Computed values

v2-sregTM gives Mo<sub>2</sub>TiSe<sub>6</sub> in P3m1 (sheared by +1.8% between the [1-100] and [11-20] axes) a theoretical band gap E<sub>g</sub> of 0.00 eV. SG4 gives AuNa<sub>3</sub>S<sub>2</sub> in R32 a CBM effective mass of 0.55 mₑ. GGA-PBEsol gives monoclinic Nb<sub>6</sub>C<sub>5</sub> a B<sub>0</sub> of 258 GPa. LAK predicts that C<sub>6</sub>H<sub>8</sub>Cl<sub>2</sub>N<sub>2</sub>Ni in P2/c has a theoretical band gap E<sub>g</sub> of 1.35 eV. r²SCAN+D3(BJ) gives WTa<sub>2</sub>S<sub>2</sub>Se<sub>4</sub> in P3m1 a unit-cell edge length a of 3.353 Å, a c-axis length of 19.67 Å, a crystallographic density D<sub>x</sub> of 8.029 g/cm³ and a mean nearest-neighbour (NN) spacing of 2.531 Å. rev-vdW-DF2 predicts that Re<sub>2</sub>HfS<sub>3</sub>Se<sub>2</sub>Te in Cm (under biaxial strain of -0.8% in the (001) plane) (remark: doubtful) has a CBM effective mass of 1.39 mₑ. PBEsol+SOC gives Ir<sub>3</sub>Co in I4/mmm a theoretical band gap E<sub>g</sub> of 0.00 eV. GGA-PBEsol gives RbTlIn2ICl3 in Pm, No. 6 a theoretical direct band gap of 1.993 eV. HSE predicts that GaRhHf in Pnma has a DOS within ~0.4 eV of E<sub>F</sub> of 0.306 states/eV per atom. SevenNet-l3i5+D3(BJ) (machine-learned potential) gives CaInAlSe4 in I-4 (-1% biaxial strain in the (100) plane) a volume of 27.5 Å^3/atom. r²SCAN+rVV10 gives PdTe in Fm-3m (under biaxial strain of +0.5% in the (001) plane) a DOS within ~0.2 eV of E<sub>F</sub> of 0.573 states/eV per atom, a mean magnitude of the group velocity on the Fermi surface of 9.994 10⁵ m/s, an E(ε) − E(0) of 0.766 meV/atom and a mean in-plane stress σ<sub>∥</sub> (positive = tensile) of 1.192 GPa. PBEsol+DMFT predicts that Zn<sub>2</sub>PtMn in P4/mmm (under 2.5 GPa) has a largest long-lived d-shell local moment in the paramagnetic state of 3.397 μ_B and a largest instantaneous d-shell moment m<sub>inst</sub> of 3.540 μ_B. TASK gives AlNF in C2/m a CBM effective mass of 0.36 mₑ. Experimentally, unstrained NiMoO4 (C2/m) has an ordered moment of 1.62 μB (for Ni, 1.5 K, neutron powder diffraction). BLYP gives α-NiMoO4 in C2/m (+2.4% biaxial strain in the (100) plane) a largest local magnetic moment (spin contribution) of 1.543 μ_B. optPBE-vdW gives RhNi<sub>4</sub> in I4/m a magnetic moment per atom of 0.70 μ_B/atom. r²SCAN+D3(BJ) predicts that Sn<sub>3</sub>Hf<sub>2</sub>S<sub>4</sub>Se<sub>6</sub> in P3m1 (under biaxial strain of -1.5% in the (0001) plane) has a strain component in the direction normal to (0001) of 0.912 %. GGA-PBEsol gives IrAl<sub>3</sub>O in R-3c a volume of 12.8 Å^3/atom. r²SCAN gives PdPt<sub>2</sub>Ni<sub>2</sub>Ru in I-4m2 (remark: doubtful) a formation energy from the elements of -0.01 eV atom⁻¹. TPSSh gives K2Al2Se3S in Pm (on the lattice of Rb2Al2Se3S) a lowest photon energy hν with α ≥ 10 μm⁻¹ of 4.794 eV, a 589 nm reflectivity of 11.03 %, a real part of the complex refractive index at 589 nm of 1.995, a k at 589 nm of 0.000, a real part of the complex refractive index at 193 nm of 2.603 and a k at 193 nm of 1.236. PBEsol+SOC gives LaNa<sub>3</sub>Cl<sub>6</sub> in R3 a theoretical band gap E<sub>g</sub> of 4.71 eV. HSE predicts that Sc<sub>8</sub>AsP<sub>5</sub>Te<sub>2</sub> in Immm has a formation energy from the elements of -1.59 eV atom⁻¹. Experimentally, Li2S (Pnma) has a bulk modulus of 137 GPa (anti-PbCl2 type). PBEsol+D3 predicts that anticotunnite Li<sub>2</sub>S has a B<sub>0</sub> of 48 GPa. BEEF-vdW gives Ti2CoMg in F-43m (remark: doubtful) a B<sub>0</sub> of 92 GPa. rVV10 gives C<sub>10</sub>H<sub>10</sub>Br<sub>4</sub>N<sub>2</sub>Zn in P2<sub>1</sub>/c (in the C<sub>10</sub>H<sub>10</sub>Cl<sub>4</sub>N<sub>2</sub>Zn lattice) (remark: doubtful) a harmonic average of the effective mass of holes over crystal directions of 3.320 mₑ.